According to r²SCAN, CaMgF4 [I4_1/a] has a density of 3.14 g/cm³, an energy above competing phases of 57 meV/atom and a cohesive energy of 5.20 eV/atom.
At the r²SCAN level, CaZr(BO3)2 [R-3] shows a density of 3.64 g/cm³, an energy above competing phases of 9 meV/atom and a cohesive energy of 6.89 eV/atom.
At the optB86b-vdW level, AuPS4 [I-4] shows a calculated band gap of 0.18 eV.
At the r²SCAN level, sodalite-type Mg4P6N12S shows a density of 2.82 g/cm³, an energy above competing phases of -98 meV/atom and a cohesive energy of 4.83 eV/atom.
According to r²SCAN, Ca2AgSi [C2/m] has a formation energy of -0.42 eV/atom.
According to r²SCAN, Zn2ThGe4O12 [C2/m] has a formation energy of -2.16 eV/atom.
At the r2SCAN level, a sample of GaN with 10^15 Mg and 10^19 In dopant atoms per cubic centimeter that was grown at 900 °C (anion share 1, hydrogen pressure 10^0 bar) before annealing at 900 °C (remark: hydrogen from H2 or its compound with the anion, whichever gives it the lower chemical potential) shows a Fermi level at 300 K of 0.298 eV and an acceptor level of 0.218 eV.
According to rev-vdW-DF2, ScSeI [Pmmn] has a formation energy of -1.54 eV/atom.
At the r2SCAN+rVV10 level, chalcopyrite CuGaSe2 shows a formation energy of -0.56 eV/atom. In the lab, it shows a formation enthalpy of -316.6 kJ/mol, or -0.8203 eV/atom.
At the PBE level, Sc5Ga3 [P63/mcm] shows a formation energy of -0.52 eV/atom. Measurements on it find a formation enthalpy of -475 kJ/mol (give or take 0.021, by high-temperature direct synthesis calorimetry).
At the r2SCAN+rVV10 level, thortveitite-type In2Ge2O7 shows a volume of 12.9 Å³/atom. Experiment gives In2Ge2O7 (C2/m) a volume of 12.73 Å³/atom (300 K, diffraction).
At the the free ion's multiplets level, LaEuAsSe [P4/mmm] shows a free f ion's effective moment at 300 K of 7.9 μB.
According to PET-MAD, the (11-21) surface of LaPdIn [P-62m] has an adsorption energy of whole N2 by a learned potential, which relaxed the structures of -0.54 eV.
According to r²SCAN, ScCuPb [P6_3mc] has a density of 8.73 g/cm³, an energy above competing phases of 30 meV/atom, a cohesive energy of 3.97 eV/atom and a states at Fermi level of 0.16 per eV per atom.
At the r2SCAN+rVV10 level, PtPo2 [P-3m1] shows a volume of 27.6 Å³/atom.
According to HSE06, Rb2SrCl4 [C2] has a calculated band gap of 6.18 eV.
At the r²SCAN level, orthorhombic BaZn2As2 shows a formation energy of -0.84 eV/atom.
According to r2SCAN, GaAs grown at 950 °C (anion share 0.45) with Be at a doping level of 10^19.21 cm⁻³ has a log10 of the holes per cm³ of 19.21, an acceptor level of 0.0202 eV, a log10 of the compensating charge per cm³ of 13.23 and a supersaturation of -0.808 eV.
According to r2SCAN+rVV10, zircon-type ScVO4 [I4_1/amd] has a magnetic moment of 0.00 μB/atom.
According to r²SCAN, LuAcIr [I4/mmm] has a volume of 26.7 Å³/atom.
At the PET-MAD, by classical dynamics level, RbPbF3 [Pnma] (element: F, temperature: 800, vacancies: 0) shows a log10 of F's tracer diffusion coefficient (or its upper limit) at 800 K in the perfect crystal, in dynamics under a universal potential of -5.75 cm²/s, a log10 of F's ionic conductivity (or its upper limit) at 800 K in the perfect crystal, in dynamics under a universal potential of -1.09 S/cm and an activation energy of F's diffusion in the perfect crystal, in dynamics under a universal potential of 0.47 eV.
According to r²SCAN, LaIr3B2 [P6/mmm] has a density of 14.69 g/cm³, an energy above competing phases of 41 meV/atom, a cohesive energy of 6.97 eV/atom and a states at Fermi level of 0.33 per eV per atom.
According to LDA, pyrochlore Y2Ge2O7 [Fd-3m] has a magnetic moment of 0.00 μB/atom.
According to r2SCAN+rVV10, MnP-type PdGe [Pnma] has a volume of 15.9 Å³/atom. Experimentally, PdGe (Pnma) has a volume of 15.75 Å³/atom (diffraction).
According to PBE, CoSi2-contacted silicon with a type-B interface and 1/3 P occupancy of plane 2 at a doping level of 1.95×10²⁰/cm³ has an electron barrier of 0.0893 eV, a work of separation of 2.61 J/m², a Fermi level's depth in the slab's own bands of 0.00 eV and a log10 of the p-type contact resistivity of -8.22 Ω cm².
At the PBEsol level, Sc2Rh5B2Sb [P4/mbm] shows a magnetic moment of 0.00 μB/atom.
At the HSE06 level, PbSb2F12 [P-1] shows a calculated band gap of 6.75 eV.
At the r²SCAN level, BaCuC [C2/m] shows a volume of 23.7 Å³/atom.
At the DFT code (rVV10) level, ATS-type SiO2 with 0 NH bridges shows a static permittivity of 3.18, a binding of H2O of 33.4 kJ/mol and a density of 1.68 g/cm³.
At the r²SCAN level, Ni6BC [P2_1/m] shows a magnetic moment of 0.00 μB/atom.
At the r²SCAN level, the (010) surface of Cd2GeO4 [Pna21] shows a semilocal ionisation energy of 7.74 eV and a semilocal electron affinity of 6.31 eV.
At the r2SCAN+rVV10 level, CsPdPtGe2 [I4mm] shows a density of 7.44 g/cm³, a cohesive energy of 4.12 eV/atom and a states at Fermi level of 0.43 per eV per atom.